Calculated properties

* ZnSiN2 (zinc silicon nitride) [R3m, No. 160], -2.4% (0001) biaxial strain: r2SCAN meta-GGA V/N 10.1 Å3/atom
* LiBaAs [P-6m2, No. 187], +1.2% (0001) biaxial strain: RPBE V/N 29.4 Å3/atom
* RuGe2 [Cmce], +1% biaxial strain in the (001) plane: DFT (PBEsol) V/N 16.1 Å3/atom
* TaNb3Se8 [P2/m], +0.5% biaxial strain in the (100) plane: GFN1-xTB (tight binding) V/N 18.5 Å3/atom
* Sn5OS4 [I4/mmm]: MACE-MPA-0 (machine-learned potential) V/N 23.8 Å3/atom
* bcc ruthenium: DFT-LDA V/N 13.6 Å3/atom; vs experiment: Ru (P63/mmc): volume = 13.55 Å³/atom (diffraction)
* Sn2SSe3 [P-3m1, No. 164], +3% (0001) biaxial strain: PBE+D3(BJ) V/N 25.3 Å3/atom
* LaIn3B4O12 [R32, No. 155]: SevenNet-l3i5 (machine-learned potential) V/N 11.9 Å3/atom
* PbSiGe2 [P-4m2, No. 115], uniaxial [110] strain of +0.5%: AM05 V/N 26.3 Å3/atom
* Mg10TlGa [C2, No. 5]: DFT (PBE) V/N 22.5 Å3/atom
* Li4MgZnSiGeO8 [Pm, No. 6], at p = 4.5 GPa: DFT (PBEsol) V/N 10.0 Å3/atom
* TiSi3O8 [P2/m, No. 10]: MACE-MPA-0+D3(BJ) (machine-learned potential) V/N 8.5 Å3/atom
* Cd5ZnS6 [P3m1, No. 156], +1% (0001) biaxial strain: DFT (PBEsol) V/N 24.0 Å3/atom
* Bi2TeI [R-3m], -1.2% biaxial strain in the (0001) plane: PBE+D3 V/N 38.2 Å3/atom
* Ti4CN3 [C2/m, No. 12]: PET-OMat-S (machine-learned potential) V/N 9.8 Å3/atom
* Pd2Ni3 [I4/mmm, No. 139]: EAM (force field) V/N 12.6 Å3/atom
* SiSe2 [P3121]: PET-OMat-S+D3(BJ) (machine-learned potential) V/N 24.5 Å3/atom; vs experiment: SiSe2 (Ibam): volume = 28.28 Å³/atom (diffraction)
* cubic perovskite barium ruthenate [Pm-3m, No. 221]: DFT (PBEsol) (remark: doubtful) V/N 12.5 Å3/atom; vs experiment: BaRuO3 (R-3m): volume = 13.78 Å³/atom (diffraction)
* Ba2CaTi3O9 [P4/mmm, No. 123]: DFT (PBE) V/N 12.6 Å3/atom
* Ga2AlP3 [Cm, No. 8], Cm-ordered, unlike-pair fraction 44%: GFN1-xTB (tight binding) V/N 22.1 Å3/atom
* InGaAl2O6 [R3, No. 146], uniaxial [0001] strain of +2%: r2SCAN meta-GGA V/N 9.9 Å3/atom
* Au2Pb [Fd-3m], +1% biaxial strain in the (001) plane: PET-OMat-S (machine-learned potential) V/N 22.3 Å3/atom; vs experiment: unstrained Au2Pb (Fd-3m): volume = 20.75 Å³/atom (diffraction)
* Nb3Si [Pm-3m]: DFT (PBEsol) V/N 16.5 Å3/atom; vs experiment: volume = 18.79 Å³/atom (diffraction)
* CoNi2Si6 [I4/mmm, No. 139], uniaxial [100] strain of +2%: DFT (PBE) V/N 13.2 Å3/atom
* cubic perovskite strontium titanate: PBE+U V/N 12.5 Å3/atom; vs experiment: volume = 11.91 Å³/atom (diffraction)
* T′-phase lanthanum cuprate, uniaxial [100] strain of +0.5%: PET-OMAD-S (machine-learned potential) V/N 14.2 Å3/atom; vs experiment: unstrained La2CuO4 (Cmce): volume = 13.58 Å³/atom (diffraction)
* Ag5NI2 [R-3m]: DFT (PBEsol) V/N 21.5 Å3/atom
* CoTi [Pm-3m, No. 221]: DFT (PBEsol) V/N 12.7 Å3/atom
* Ge7Se6Te [C2/m, No. 12], at p = 1.5 GPa: MACE-MPA-0 (machine-learned potential) V/N 22.7 Å3/atom
* TaW3S7Se [P3m1, No. 156], +1.5% (0001) biaxial strain: GFN1-xTB (tight binding) V/N 17.6 Å3/atom
* GeSc2S2Te2 [I-4m2, No. 119]: SevenNet-0 (machine-learned potential) V/N 24.9 Å3/atom
* Ba2InTaO6 (barium indium tantalate) [P4/mmm, No. 123], -0.5% (110) biaxial strain: PET-OMat-S (machine-learned potential) V/N 14.8 Å3/atom